hexagonal Na₃Ba₃AsSb₂ [P6̄2m] was studied in MS1, where its formation energy per atom equals -0.92 eV/atom.
orthorhombic MgNb₂O₆ [Pbcn] was studied in r2SCAN+D3(BJ) (remark: doubtful: it includes the strain energy of another functional's geometry), where its formation energy per atom equals -3.01 eV/atom. As measured, it has a formation enthalpy of -2576 kJ/mol (powder, DSC heat of reaction of MgO with Nb2O5).
TiMo [Imma] was studied in r2SCAN, where its formation energy per atom equals -0.12 eV/atom.
Within PBEsol, hexagonal IrPtGe [P6̄2m] is found to have a formation energy per atom of -0.15 eV/atom.